Mg-Ti-Au compound MgTiAu2 (P63/mmc) by r²SCAN => volume 18.0 Å^3/atom
MgZr3Au2NiAl2 (Amm2) by BEEF-vdW => volume 18.5 Å^3/atom
K2PdS2 (Cmc21) by HSEsol => volume 24.2 Å^3/atom
C2H3AgClN (P21/m) by HSE06+D3(BJ) => volume 13.7 Å^3/atom
MgB2F8 (C2/m) by PBEsol+D3(BJ) => volume 11.0 Å^3/atom
Sc3InO6 (R-3) by r²SCAN => volume 12.3 Å^3/atom
Ti5Ta (Cmmm) by GGA-PBEsol => volume 16.7 Å^3/atom
tantalum molybdenum arsenide TaMoAs2 (Imm2), -1% equibiaxial strain in (100) by GGA-PBEsol => volume 16.2 Å^3/atom
cubic perovskite SrFeO3 by rVV10+U => volume 11.9 Å^3/atom
potassium scandium bismuth oxide KSc2BiO6 (R3), at 8 GPa by r²SCAN+rVV10 => volume 12.8 Å^3/atom
Ga4AlP4As (I-4m2) by HSE => volume 20.9 Å^3/atom
Ni-Cu-Sn compound NiCu2Sn4 (C2/m), -1% strain applied along the [001] axis by r²SCAN => volume 18.9 Å^3/atom
Tl2Ga2S3Te (P3m1), at 1 GPa by r²SCAN+D3(BJ) => volume 26.0 Å^3/atom
PbSiP2 (I-42d) by GGA-PBEsol => volume 21.8 Å^3/atom
rock-salt GaTe (Fm-3m) by AM05 => volume 25.1 Å^3/atom; vs observed: GaTe (C2/m): volume = 29.94 Å³/atom (diffraction)
potassium mercury tin selenide K2HgSnSe4 (I-42m), -3% equibiaxial strain in (001) by r²SCAN+rVV10 => volume 26.8 Å^3/atom; vs observed: unstrained K2HgSnSe4 (I-42m): volume = 28.27 Å³/atom (diffraction)